formula & space group & system & method & mean atomic volume [Å^3/atom] & experimental value \\
\hline
Y$_2$Zn$_4$Al$_3$Ga & #21 & - & r2SCAN+rVV10 & 17.9 & - \\
Rb$_2$CrF$_5$ & #123 & +1.5% biaxial strain in the (001) plane & PET-OMat-S+D3(BJ) (machine-learned potential) & 19.9 & unstrained Rb2CrF5 (Pnma): volume 16.11 Å³/atom (diffraction) \\
MgTe & #136 & - & optB88-vdW & 35.4 & MgTe (P63mc): volume 32.42 Å³/atom (diffraction) \\
MgWS$_4$ & #13 & - & LDA & 19.5 & - \\